crystal  space group  system  method  result  observed
Ir3PdP  I4/mmm, no. 139  -  r2SCAN meta-GGA  mass density 16.26 g/cm³; E_hull (compound itself excluded from the hull) 135 meV atom⁻¹; energy of cohesion 5.96 eV per atom; total DOS at the Fermi energy 1.00 per eV per atom  -
NaMnCl3  R-3  -  r²SCAN+rVV10  formation energy -1.86 eV per atom  formation enthalpy -214.5 kcal/mol (298 K, solution calorimetry)
RhAsS  P213, no. 198  -  r²SCAN+rVV10  magnetic moment per atom 0.00 μB/atom  -
RbNaCdO2  Pnma, no. 62  -  DD-r²SCANH with spin-orbit coupling  calculated energy band gap 3.89 eV  -
Na2SrSiO4  P213, no. 198  -  r2SCAN meta-GGA  formation energy -2.64 eV per atom  -
LiV2F6  R3, no. 146  element: V  r²SCAN+U+V (U and V by linear response)  largest magnetic moment on any atom calculated with r2SCAN+U+V 2.28 Bohr magnetons  -
Li3LuF6  P-31c, no. 163  -  r2SCAN meta-GGA  mass density 4.25 g/cm³; E_hull (compound itself excluded from the hull) 156 meV atom⁻¹; energy of cohesion 4.95 eV per atom  -
sodium manganate(VII)  I41/a, no. 88  -  GGA-PBE  magnetic moment per atom 0.00 μB/atom  -
Rb2PdF6  Fm-3m  -  r2SCAN meta-GGA  magnetic moment per atom 0.00 μB/atom  -
Cd3AsI3  Cm, no. 8  -  HSE06 hybrid DFT  calculated min. direct gap 1.72 eV  -
Cs2TlBiAs2  Cmcm, no. 63  -  r²SCAN+rVV10  formation energy -0.38 eV per atom  -
Ba3CaNb2O9  P-3m1  -  r2SCAN meta-GGA  magnetic moment per atom 0.00 μB/atom  -
trinickel tellurate  R3, no. 146  -  r²SCANh  cell volume per atom 10.3 Å³ per atom  volume 10.34 Å³/atom (diffraction)
La2YCu3O8  P4/mmm, no. 123  -  r2SCAN meta-GGA  mass density 7.00 g/cm³; E_hull (compound itself excluded from the hull) 63 meV atom⁻¹; energy of cohesion 5.64 eV per atom  -
NaLaHgF6  P3  -  HSE06 hybrid DFT  calculated energy band gap 5.45 eV  -
NiBr4  P-3m1  -  HSE06 hybrid DFT  calculated energy band gap 1.44 eV  -
Mn4FeCo2  P4/nmm, no. 129  -  r2SCAN meta-GGA  cell volume per atom 12.7 Å³ per atom  -
wurtzite LiBr  P63mc  -  HSE06 hybrid DFT  calculated energy band gap 6.16 eV  LiBr (Fm-3m): band gap 7.9 eV
KAlTiO4  I-4, no. 82  -  r2SCAN meta-GGA  magnetic moment per atom 0.00 μB/atom  -
Li2HgO2  I4/mmm, no. 139  -  GGA-PBE  cell volume per atom 14.7 Å³ per atom  -
Ti2CBr2  R-3m, no. 166  -  r²SCAN+D3  cell volume per atom 17.1 Å³ per atom  -
LiPbGaF6  P-31c, no. 163  -  PBE0  calculated energy band gap 7.22 eV  -
La2IrO6  P21/c, no. 14  -  r2SCAN meta-GGA  max. atomic moment 1.11 Bohr magnetons; magnetic polarization J 0.00 T; ferromagnetic stabilization energy relative to the lowest competing magnetic order -20.8 meV per magnetic atom  -
LaMnCuGe2  P4/nmm, no. 129  -  r2SCAN meta-GGA  max. atomic moment 3.75 Bohr magnetons; magnetic polarization J 0.00 T; unsigned degree of spin polarisation at E_F 0.0 %; ferromagnetic stabilization energy relative to the lowest competing magnetic order -82 meV per magnetic atom  -
NaHgBi  P4/nmm, no. 129  -  r2SCAN meta-GGA  mass density 8.18 g/cm³; E_hull (compound itself excluded from the hull) 49 meV atom⁻¹; energy of cohesion 1.49 eV per atom; total DOS at the Fermi energy 0.29 per eV per atom  -
Li3Co2Fe2O8  C2/m, no. 12  -  r²SCAN+U  magnetic moment per atom 0.00 μB/atom  -
Cs2TiI6  Fm-3m  -  r²SCAN+rVV10  cell volume per atom 41.5 Å³ per atom  -
AcAlF6  P4/nmm, no. 129  -  r²SCAN+rVV10  formation energy -4.11 eV per atom  -
GdPtBi  F-43m, no. 216  -  r²SCAN+rVV10  formation energy -1.11 eV per atom  -
Tl4TeO5  P-1, no. 2  -  r²SCAN+rVV10  mass density 9.42 g/cm³; energy of cohesion 3.60 eV per atom  -
Cs4Mn3V4O15  R3, no. 146  -  r²SCAN+U  mass density 3.82 g/cm³; E_hull (compound itself excluded from the hull) 28 meV atom⁻¹  -
BaCd2Bi2  I4/mmm, no. 139  -  r2SCAN meta-GGA  modulus of rigidity (G) 10 GPa; Young's modulus of elasticity 27 GPa  -